DFT results

compound & space group & case & method & remark & result & experiment \\
\hline
TiThI$_{6}$ & R3, no. 146 & - & r²SCAN+rVV10 & the magnetic order is undecided & largest atomic magnetic moment 1.57 Bohr magnetons; spontaneous magnetization 0.00 T; magnetic energy difference ΔE = E$_{other}$ − E$_{FM}$ (lowest-energy other order) 0.0 meV per magnetic atom & - \\
K2LiP & P63/mmc & - & r²SCAN+rVV10 & - & total magnetic moment per atom 0.0 μB/atom & - \\
chromium sulfide chloride (CrSCl) & I4$_{1}$md, no. 109 & - & r²SCAN+rVV10 & - & formation energy per atom -1.3 eV per atom & - \\
La2Au2InBi & I-42d & - & PBE & - & volume per atom 30 Å³/atom & - \\
CuPbTeO$_{4}$ & Cc, no. 9 & - & r²SCAN+rVV10 & - & largest atomic magnetic moment 0.62 Bohr magnetons; spontaneous magnetization 0.00 T; magnetic energy difference ΔE = E$_{other}$ − E$_{FM}$ (lowest-energy other order) -17 meV per magnetic atom & - \\
Zr$_{2}$LiNaS$_{5}$ & C2/m, no. 12 & - & r²SCAN+rVV10 & - & volume per atom 21 Å³/atom & - \\
Co2H3 & C2/m & - & r²SCAN & - & largest atomic magnetic moment 1.45 Bohr magnetons; spontaneous magnetization 0.00 T; magnetic energy difference ΔE = E$_{other}$ − E$_{FM}$ (lowest-energy other order) -119 meV per magnetic atom & - \\
Na2PdC2 & Pnnm & - & r²SCAN & - & total magnetic moment per atom 0.0 μB/atom & - \\
HfBaCl$_{6}$ & P$\bar{3}$1c, no. 163 & - & HSE06 & - & computed minimum direct energy gap 5.59 eV & - \\
Na5LiO3 & Amm2 & - & PBE & - & formation energy per atom -1.2 eV per atom & - \\
KCu3O4 & Cmmm & - & r²SCAN & - & total magnetic moment per atom 0.0 μB/atom & - \\
Sn$_{3}$Rh$_{3}$Hf$_{2}$ & P6$_{3}$/mcm, no. 193 & - & r²SCAN & the magnetic order is undecided & largest atomic magnetic moment 0.05 Bohr magnetons; spontaneous magnetization 0.02 T; magnitude of the spin polarisation P at the Fermi energy 11 %; magnetic energy difference ΔE = E$_{other}$ − E$_{FM}$ (lowest-energy other order) 1 meV per magnetic atom & - \\
MnRbCl$_{4}$ & R$\bar{3}$, no. 148 & transition: Curie & r²SCAN+U fit to orders, mean field & - & MFA Curie temperature from a fit to different magnetic orderings 395 K & - \\
MgGeTeO$_{6}$ & P312, no. 149 & - & PBE & - & density 5.23 g/cm³; atomization energy per atom 4.51 eV per atom & - \\
YbNi4P2 & P42/mnm & - & the Hubbard-I limit (on PBEsol, with multiplets scaled to measurement) & - & f-ion oxidation state (Hubbard-I) 3; energy to transfer an electron from the valence band to the f shell (Hubbard-I) 0.8 eV & - \\
KTi4C2O3 & P63/mmc & - & r²SCAN & - & volume per atom 11 Å³/atom & - \\
SrRbBr$_{3}$ & Cmcm, no. 63 & - & r²SCAN & - & ε$_{∞}$ (r2SCAN) 2.80 & - \\
Ag2RaSnS4 & I-42m & - & HSE06 & - & computed minimum direct energy gap 2.46 eV & - \\
MnLi$_{2}$O$_{2}$ & P$\bar{3}$m1, no. 164 & - & HSE06 & - & volume per atom 9 Å³/atom & volume = 9.38 Å³/atom (diffraction) \\
CoSc$_{2}$C$_{3}$ & Amm2, no. 38 & - & r²SCAN & - & formation energy per atom -0.5 eV per atom & - \\
CrZrF6 & I4/mmm & - & r²SCAN+U & - & computed minimum direct energy gap 2.00 eV & - \\
PtTl$_{4}$S$_{2}$Cl$_{2}$ & Pbam, no. 55 & - & r²SCAN & - & density 8.10 g/cm³; formation energy ΔE$_{cp}$ relative to the most competing phases 44 meV/atom; atomization energy per atom 3.26 eV per atom & - \\
RbLiWO4 & F-43m & - & r²SCANh & - & formation energy per atom -2.4 eV per atom & - \\
ThAcPSe$_{3}$ & P2$_{1}$/m, no. 11 & - & r²SCAN+rVV10 & - & formation energy per atom -1.9 eV per atom & - \\